Computed values

| formula | space group | system | method | remark | result | experimental value |
|---|---|---|---|---|---|---|
| BaSrSiO₄ | P2₁/m, #11 | neutral Sr self-interstitial, 56-atom cell | optB88-vdW | - | calculated largest spacing between adjacent energy levels near the Fermi level 4.373 eV; calculated electronic gap between occupied and empty levels 0.131 eV | - |
| metacinnabar (mercuric sulfide) | - | Au substitutional on Hg, 1 in 27 | PBE0 | doubtful: the run may have ended in a false, metastable or unconverged electronic or spin state | calculated largest spacing between adjacent energy levels near the Fermi level 0.285 eV; calculated electronic gap between occupied and empty levels 0.285 eV; net spin magnetisation per cell 3 μ_B; maximum local spin moment 0.336 μ_B | HgS (F-43m): optical gap 0.54 eV (film, absorption edge from transmission and reflection) |
| Cs3SO4F | P-43m | neutral O interstitial, 36-atom cell | HSE06 hybrid DFT | - | calculated largest spacing between adjacent energy levels near the Fermi level 3.462 eV; calculated electronic gap between occupied and empty levels 1.308 eV; net spin magnetisation per cell 2 μ_B | - |
| NiWO4 | P2/c | Pd substituting for Ni, 12.5% Pd | HISS | not the ground state | calculated largest spacing between adjacent energy levels near the Fermi level 4.000 eV; calculated electronic gap between occupied and empty levels 4.000 eV; net spin magnetisation per cell 12 μ_B; maximum local spin moment 1.787 μ_B | undoped NiWO4 (wolframite, P2/c): band gap 2.97 eV |
| Ba₂WO₃F₄ | Cc, #9 | P substitutional on O (site 2 of 3), 1 in 12 | HSE06 hybrid DFT | - | calculated largest spacing between adjacent energy levels near the Fermi level 1.593 eV; calculated electronic gap between occupied and empty levels 1.593 eV; net spin magnetisation per cell 1 μ_B; maximum local spin moment 0.479 μ_B | - |
| Ge₅Si₇ | Pmm2, #25 | Sn substitutional on Ge (site 4 of 5), 10% Sn | DD-RSH-CAM | doubtful: differences from other cells or methods may come from unequal k-meshes, smearings or other settings | calculated largest spacing between adjacent energy levels near the Fermi level 0.950 eV; calculated electronic gap between occupied and empty levels 0.950 eV | - |
| Ag₃VSe₄ | P4̄3m, #215 | - | HSE06 hybrid DFT | - | calculated largest spacing between adjacent energy levels near the Fermi level 1.572 eV; calculated electronic gap between occupied and empty levels 1.572 eV | - |
| ordered Si₀.₅Ge₀.₅ | Pmma, #51 | Sn substitutional on Si (site 3 of 3), 1 in 24 | SG4 | - | calculated largest spacing between adjacent energy levels near the Fermi level 0.255 eV; calculated electronic gap between occupied and empty levels 0.255 eV | Si0.5Ge0.5 (alloy, amorphous): optical gap 1.43 eV (film, hydrogenated a-Si,Ge:H, about 50 at.% Ge, magnetron sputtered, Tauc plot) |